Q: What does r2SCAN give for CsAlH (R-3m)?
A: The r²SCAN bandgap excluding SOC is 0.18 eV.

As measured, HgBr2 (Cmc21) has a band gap of 3.6 eV (diffuse reflectance).
Q: What does r2SCAN give for HgBr2 (Cmc21)?
A: The r²SCAN bandgap excluding SOC is 2.61 eV.

Q: What does r2SCAN give for AuSO₄ (P-1)?
A: The r²SCAN bandgap excluding SOC is 0.48 eV.

Task: estimate the r2SCAN result for C₁₃H₁₁N₃O₃ (Pc).
Answer: r²SCAN bandgap excluding SOC 1.49 eV

Task: estimate the r2SCAN result for C₁₄H₁₇ClO₃S (P2₁).
Answer: r²SCAN bandgap excluding SOC 3.89 eV

Task: estimate the r2SCAN result for Cu2HfTeSeS (C2/m).
Answer: r²SCAN bandgap excluding SOC 0.52 eV

Q: What does r2SCAN give for Fr₂BeH₄ (Pnma)?
A: The r²SCAN bandgap excluding SOC is 4.52 eV.

Task: estimate the r2SCAN result for Li₃CoH₆ (C2/m).
Answer: r²SCAN bandgap excluding SOC 2.91 eV